Task: estimate the HISS result for Fe2AlSi (P4/mmm).
Answer: calculated band gap 0.0 eV

Q: What does MS-B86bl give for the (100) surface of Ruddlesden-Popper Sr2TiO4 (I4/mmm) (9.7 Å film)?
A: The calculated band gap is 2.1 eV.
Experiment gives bulk Sr2TiO4 (Ruddlesden-Popper n=1 layered perovskite, tetragonal, I4/mmm) a band gap of 3.33 eV (powder, UV-Vis diffuse reflectance).

Task: estimate the hybrid DFT (HSE06) result for monoclinic Sr₂Ca₂Sn₃PbTe₈ (C2/m).
Answer: calculated band gap 1.7 eV

Q: What does hybrid DFT (HSE06) give for trigonal TaNbN (112̄0) (P3̄m1) (d_slab = 9.3 Å)?
A: The calculated band gap is 0.0 eV.

Q: What does DFT (LDA) give for the (100) surface of ScNi2B2C (I4/mmm) (10.0 Å film)?
A: The calculated band gap is 0.0 eV.
Experimentally, bulk ScNi2B2C (I4/mmm) has a band gap of 0 eV (a metal, no gap).

Task: estimate the BEEF-vdW result for monoclinic Sc₅HfN₆ (C2/m).
Answer: calculated band gap 0.0 eV

Task: estimate the HSE06+D3 result for monoclinic CdSbO₂F (P2₁/m).
Answer: calculated band gap 3.1 eV

Task: estimate the HSE12s result for a two-dimensional structure of monoclinic SnSe₅ (C2/m) (4 monolayers).
Answer: calculated band gap 0.9 eV

Task: estimate the hybrid DFT (HSE06) result for monoclinic LaSbP₂ (Cm).
Answer: calculated band gap 0.0 eV

Task: estimate the HISS result for the (101) surface of K2OsO2Cl4 (I4/mmm) (16.3 Å film) (remark: doubtful: the cells may differ in a second way, such as a distortion that only some of them made, so their differences needn't come from the stated change).
Answer: calculated band gap 4.2 eV

Task: estimate the hybrid DFT (HSE06) result for tetragonal Zn₂PBr (I4̄2d).
Answer: calculated band gap 2.7 eV

Q: What does PBEsol+DMFT give for orthorhombic Hf₃NiO (Cmcm)?
A: The calculated band gap is 0.0 eV.

Task: estimate the HSE03 result for orthorhombic La₃Ni₂N₃SbP (Cmcm).
Answer: calculated band gap 0.0 eV

Q: What does hybrid DFT (HSE06) give for Mn2Ga2Se5 (P-3m1) (remark: not the ground state; doubtful)?
A: The calculated band gap is 0.4 eV.

Q: What does MS-PBEl give for hexagonal Li₂ZnSi (0001) (P6₃/mmc) (d_slab = 4.1 Å)?
A: The calculated band gap is 0.2 eV.

Q: What does DFT (r2SCAN) give for trigonal Ti₂Co₃Ga (101̄0) (P3̄m1) (d_slab = 10.6 Å) (remark: doubtful)?
A: The calculated band gap is 0.0 eV.

Q: What does HISS give for a two-dimensional structure of monoclinic ordered Sn₀.₅Ge₀.₅SSe (P2₁/m) (3 monolayers)?
A: The calculated band gap is 1.3 eV.

Q: What does DFT-PBEsol give for trigonal HgZn₂Te₃ (112̄0) (P3m1) (d_slab = 8.8 Å)?
A: The calculated band gap is 1.3 eV.

Q: What does hybrid DFT (HSE06) give for orthorhombic CaIrIn₄ (001) (Pmma) (d_slab = 14.9 Å)?
A: The calculated band gap is 0.0 eV.

Task: estimate the hybrid DFT (HSE06) result for the (100) surface of SrNi2Ga2 (P4/nmm) (6.3 Å film).
Answer: calculated band gap 0.0 eV

Task: estimate the HISS result for monoclinic Au₃Sn₂Bi₂ (110) (C2/m) (d_slab = 4.0 Å).
Answer: calculated band gap 0.0 eV

Q: What does DFT (r2SCAN) give for the (11-20) surface of ScZrPSe (R3m) (7.3 Å film)?
A: The calculated band gap is 0.0 eV.

Task: estimate the DFT (r2SCAN) result for monoclinic Fe₅Co₃B₈ (Cm) (remark: doubtful).
Answer: calculated band gap 0.0 eV

Task: estimate the HSE06+D3(BJ) result for Se3S (P1).
Answer: calculated band gap 1.9 eV

Q: What does HISS+SOC give for tetragonal BeCu₂I₄ (101) (I4̄2m) (d_slab = 5.3 Å)?
A: The calculated band gap is 4.5 eV.

Task: estimate the DFT (r2SCAN) result for rhombohedral Ca₃Ag₂Al₇ (R3̄m).
Answer: calculated band gap 0.0 eV

Q: What does hybrid DFT (HSE06) give for the (100) surface of FeIrB (Fdd2) (8.4 Å film)?
A: The calculated band gap is 0.0 eV.

Q: What does DFT (r2SCAN) give for monoclinic ordered Sn₀.₅Ge₀.₂₅Si₀.₂₅ (001) (P2₁/m) (hydrogen-terminated film, 20.9 Å thick)?
A: The calculated band gap is 0.5 eV.

Task: estimate the hybrid DFT (HSE06) result for tetragonal Co₂PtSi₂ (100) (P4/mbm) (d_slab = 6.6 Å).
Answer: calculated band gap 0.0 eV

Task: estimate the AK13 result for tetragonal ordered Zn₀.₂Cd₀.₈S (I4̄).
Answer: calculated band gap 2.8 eV

Task: estimate the HISS result for the (11-20) surface of InAl3PAs3 (P3m1) (4.0 Å film).
Answer: calculated band gap 2.9 eV

Q: What does HSEsol give for CaPt3Al2 (P6/mmm)?
A: The calculated band gap is 0.0 eV.